Computed values

MgGeZn2SO3 (space group Pmm2); PBEsol (remark: doubtful: the cell and its end members may not have kept one structure); ΔH_mix relative to MgGeZn2O4 (Pmm2) and MgGeZn2S4 (Pmm2): 32.14 meV per atom
Pb2SnSeTe2 (space group Imm2); r2SCAN; theoretical E_gap: 0.44 eV
S3 V2 (space group R-3c, #167), at 4 GPa; HSE06 (remark: without LO-TO splitting); highest phonon wavenumber at q = 0 (without LO–TO splitting): 472 cm⁻¹
As2 Cl2 O6 Ti1 (space group P-3, #147); PBEsol+DMFT; maximum long-time d-shell magnetic moment in the paramagnetic phase: 0.000 Bohr magnetons; largest equal-time local magnetic moment of any d shell: 1.149 Bohr magnetons
infinite-layer SrCuO2 (space group P4/mmm, #123), +0.8% biaxial strain in the (001) plane; HSE06; volume: 13.4 A^3/atom
Al1 Li1 Mg2 O4 (space group I-42m, #121); RPA@r2SCAN; E_f: -2.96 eV per atom
Al2 N1 P1 (space group P3m1, #156); PBEsol; lowest Γ-point phonon frequency excluding acoustic modes (imaginary reported as negative): 145.2 cm⁻¹
O6 Pb1 S1 W1 (space group P3, #143); HSE06; lowest Γ-point phonon frequency excluding acoustic modes (imaginary reported as negative): 37.07 cm⁻¹
Mg1 O4 Zn3 (space group P3m1, #156), +0.75% uniaxial strain along [0001]; HSE06; theoretical smallest direct gap: 2.901 eV [measured: Mg0.25Zn0.75O (alloy, wurtzite, P63mc): band gap = 3.8 eV (film, 300 K, optical absorption)]
Ge3 Sn1 (space group R3m, #160), +1.5% biaxial strain in the (0001) plane, other dimensions held; optB88-vdW; electronic DOS in a window of about ±0.2 eV centered on the Fermi energy: 0.081 states/eV per atom
K2CrO2 (space group P-3m1); r2SCAN; total magnetic moment per atom: 0.60 μ_B/atom
As4 Ge1 Mg2 Si1 (space group I-4, #82); WC; orientationally averaged effective hole mass (harmonic average): 0.190 m0; shear modulus (VRH average): 25.47 GPa; Young's modulus E in the Hill approximation: 66.81 GPa; elastic constant C11: 91.87 GPa; elastic constant C12: 43.05 GPa
As3 Ca2 Ge4 P1 (space group Pm, #6); rVV10; volume: 23.4 A^3/atom
SrNiRuGe2 (space group I-4m2), +3% biaxial strain in the (001) plane; AM05; volume: 18.4 A^3/atom
Na1 Se1 Te1 Y1 (space group R3m, #160); vdW-DF-C09; orientationally averaged effective hole mass (harmonic average): 0.374 m0; shear modulus (VRH average): 26.65 GPa; Young's modulus E in the Hill approximation: 65.81 GPa; elastic constant C11: 86.62 GPa; elastic constant C12: 23.10 GPa
Cd1 Pb1 S1 Te1 (space group R3m, #160); PBEsol (remark: doubtful); average high-frequency dielectric constant: 9.432; isotropic average of the lattice thermal conductivity tensor at room temperature: 1.316 W/m-K; lattice thermal conductivity κ⊥ (normal to c) at room temperature: 1.406 W/m-K; κL along the c axis at room temperature: 1.134 W/m-K; lattice thermal conductivity (κxx + κyy + κzz)/3 at room temperature with one isotope per element: 1.319 W/m-K; isotropically averaged refractive index n(λ → ∞): 3.071